Simulation summary

When monoclinic FeCo₂InGa₃ (No. 12) is calculated with DFT (r2SCAN) (remark: doubtful), the average distance d_avg from In to the 6 nearest atoms is 2.563 Å and the average distance d_avg from Ga to the 6 nearest atoms is 2.531 Å.

When tetragonal Zr₈As₃P (No. 107) is calculated with MACE-MPA-0 (machine-learned potential), the cell volume per atom is 18.9 Å³/atom.

When tetragonal RhCo₂Sn (No. 123) is calculated with DFT (r2SCAN), the mass density is 9.953 g cm⁻³, the average nearest-neighbor distance ⟨dNN⟩ is 2.689 Å, the a-axis lattice constant is 3.802 Å, the c is 3.918 Å and the average of the 12 shortest interatomic distances from the Co site is 2.716 Å.

We ran SevenNet-l3i5 (machine-learned potential) on rhombohedral SrMgC₂O₆ (No. 148) (-2% equibiaxial strain in (0001)) and found that its cell volume per atom is 11.7 Å³/atom.

We ran HSE06+D3 on orthorhombic AgC₂N₃ (No. 63) and found that its calculated band gap is 4.33 eV.

We ran rVV10 on tetragonal Ir₃PtGe₄ (No. 123) and found that its mean density of states in a window of roughly ±0.2 eV centred on EF is 0.668 states/eV per atom.

We ran Stillinger-Weber (force field) on rhombohedral CdZn₅Te₆ (No. 160) and found that its cell volume per atom is 29.3 Å³/atom.

When trigonal Ag₂Sn₃ (No. 164) (cell parameters taken from Ag₂In₃) is calculated with DFT-PBEsol (remark: without LO-TO splitting), the maximum zone-center phonon frequency (no LO-TO splitting) is 153 cm-1.

We ran DFT (r2SCAN) on orthorhombic ZrO₂ (No. 62) and found that its heat of formation is -3.73 eV atom⁻¹. Measurements on ZrO2 (α, monoclinic, P21/c) find a formation enthalpy of -263.04 kcal/mol, or -3.8022 eV/atom (single crystal, 298.15 K).

We ran HSE06+D3(BJ) on HfSnS3Se (Cm) and found that its calculated band gap is 1.36 eV.

When rhombohedral In₂SeS (No. 160) is calculated with r²SCAN+rVV10, the directionally averaged hole effective mass (harmonic mean) is 0.291 mₑ.

When cubic CaCl₂ (No. 225) is calculated with PET-OMat-S (machine-learned potential), the cell volume per atom is 25.6 Å³/atom. As measured, CaCl2 (Pnnm) has a volume of 28.09 Å³/atom (diffraction).

We ran DFT-PBEsol on hexagonal NaBeAs (No. 194) and found that its cell volume per atom is 18.5 Å³/atom. Experiment gives it a volume of 18.85 Å³/atom (diffraction).

We ran DFT (r2SCAN) on MoPtNi2 (I-4m2) and found that its a-axis lattice constant is 3.643 Å, its c is 7.731 Å, its mass density is 13.22 g cm⁻³, its average nearest-neighbor distance ⟨dNN⟩ is 2.576 Å and its shortest Pt nearest-neighbor distance is 2.576 Å.

We ran DFT-PBEsol on orthorhombic NbTa₂MoB₄ (No. 38) and found that its heat of formation is -0.79 eV atom⁻¹.

We ran DFT (r2SCAN) on Ga2SiSe (I-42d) (+0.5% biaxial strain in the (100) plane) and found that its calculated min. direct gap is 1.428 eV.